Simulation summary

1. InTaS2 [P6_3/mmc, #194]: PBEsol formation enthalpy -0.9 eV/atom
2. wurtzite ZnO [P63mc], -3% biaxial strain in the (0001) plane: BLYP mean atomic volume 12 Å³/atom; vs experiment: unstrained ZnO (P63mc): volume 11.90 Å³/atom (293 K, diffraction)
3. In4PAs2Sb [R3m, #160]: r²SCAN+D4 mean atomic volume 29 Å³/atom
4. SiGe [P-3m1]: r²SCAN lowest optical-branch frequency at the BZ center (negative for an imaginary mode) 65.96 cm⁻¹
5. WSnS3Te [P21/m]: vdW-DF-C09 mean atomic volume 23 Å³/atom
6. VHfN2 [P4/mmm, #123]: MACE-MPA-0 (machine-learned potential) elastic stiffness constant C44 82.79 GPa, VRH Poisson's ratio 0.307, vL (polycrystal) 6.108 km/s, vt (polycrystal) 3.224 km/s, ΘD (elastic) 490.4 K
7. IrRhO4 [Pmn2_1, #31], +1.5% uniaxial strain along [100]: MACE-MPA-0 (machine-learned potential) energy relative to the unstrained structure 2.643 meV per atom, uniaxial stress (tension positive) 5.159 GPa
8. Ag5Sr [P6/mmm, #191]: RPBE N(E) within ~0.2 eV of EF 0.414 states/eV per atom
9. TiSi4C5 [R3m, #160], +1.2% biaxial strain in the (11-20) plane: PBE energy relative to the unstrained structure 4.547 meV per atom, avg. in-plane stress (+ = tension) 5.513 GPa
10. TlNi3O4 [I4/m, #87]: PBE+U mean atomic volume 13 Å³/atom
11. AgPdTi2 [Pmm2, #25]: PBEsol ρ 8.241 g/cm3, mean NN distance 2.746 angstrom, cell parameter a 2.746 angstrom, b-axis lattice constant 4.626 angstrom, c-axis lattice parameter 4.918 angstrom, mean Ag-site bond distance (CN = 12) 2.805 angstrom
12. SiSn [F-43m, #216]: GFN1-xTB (tight binding) mean atomic volume 27 Å³/atom
13. wurtzite InAs [P63mc]: GFN1-xTB (tight binding) Voigt–Reuss–Hill shear modulus 14.08 GPa, E_Hill 38.80 GPa, elastic stiffness constant C11 72.19 GPa, elastic stiffness constant C12 45.87 GPa, elastic stiffness constant C13 37.85 GPa, elastic stiffness constant C33 90.82 GPa; vs experiment: InAs (F-43m): shear modulus 29.5 GPa (isotropic average of measured elastic constants), Young's modulus 74 GPa
14. PbBr2 [Cmce, #64]: GW (G0W0 from PBE) calculated VBM–CBM gap 3.7 eV; vs experiment: PbBr2 (Pnma): optical gap 3.93 eV (8 K, two-photon excitation spectroscopy)
15. SrCuOSe [Cmcm]: MACE-MPA-0 (machine-learned potential) Voigt–Reuss–Hill shear modulus 26.42 GPa, E_Hill 68.01 GPa
16. 4H-C: TPSS calculated minimum direct energy gap 5.511 eV; vs experiment: C (diamond, Fd-3m): smallest direct gap 7.3 eV
17. TiNbSr2O6 [P4/mmm, #123]: PBEsol ρ 5.502 g/cm3, mean NN distance 2.124 angstrom, cell parameter a 3.963 angstrom, c-axis lattice parameter 7.916 angstrom, mean Nb-site bond distance (CN = 6) 1.985 angstrom
18. InB5N5P [P3m1, #156]: r²SCAN+D3(BJ) N(E) within ~0.4 eV of EF 0.141 states/eV per atom
19. MoWS4, sheet, +3.2% uniaxial strain along a shortest lattice vector: GFN1-xTB (tight binding) energy relative to the unstrained structure 8.521 meV per atom, σ2D (uniaxial, tensile positive) 2.706 N/m
20. AlLuO3 [R3m, #160], -3% biaxial strain in the (0001) plane: PBEsol calculated VBM–CBM gap 3.7 eV
21. beta-Sn3N4, -3% biaxial strain in the (0001) plane: HSEsol calculated VBM–CBM gap 1.5 eV; vs experiment: unstrained Sn3N4 (γ, spinel, Fd-3m): band gap 1.55 eV
22. TiHfSr2O6 [Amm2, #38], +3% shear strain between [001] and [100]: r²SCAN mean NN distance 2.089 angstrom, shortest Hf–X distance (X in the first shell) 2.010 angstrom, maximum distance from Hf to its first-shell neighbors 2.083 angstrom
23. Co2PF [R-3m], at 2 GPa: PET-OMAD-S (machine-learned potential) mean atomic volume 10 Å³/atom
24. PtTiSiGe [Pmn2_1, #31], +2% uniaxial strain along [100]: r²SCAN mean atomic volume 16 Å³/atom
25. GeAs2S2Te2 [Cm], at 4 GPa: PET-MAD-S 1.6 (machine-learned potential) mean atomic volume 24 Å³/atom
26. MoWS3Se [P3m1, #156], -4.5% uniaxial strain along [0001], other dimensions held: PBE+D3(BJ) (remark: doubtful) ε(0) 14
27. NbTaLi16P8O [R3, #146], +1.5% biaxial strain in the (0001) plane: PBEsol (remark: doubtful: the k-points may have missed a band edge, or a crossing of bands) mh* (harmonic average over directions) 1.132 m₀
28. PtNiSi2 [P21], +2% biaxial strain in the (001) plane: PBEsol maximum distance from Pt to its first-shell neighbors 2.874 angstrom, strain along the (001) plane normal -2.774 %
29. GeSiO4 [I4_1md, #109], +1.5% uniaxial strain along [001]: PBEsol mean transverse strain ε_trans -0.492 %
30. Al8Ag2PtRu [C2, #5], on the lattice of RuPtCu2Al8: r²SCAN N(E) within ~0.4 eV of EF 0.396 states/eV per atom
31. GeSi3O8 [P2/m, #10], -2.4% uniaxial strain along [100], other dimensions held: HSE06@PBE calculated minimum direct energy gap 6.255 eV
32. Au2KBr3 [Cmcm, #63]: PBE me* 0.89 m₀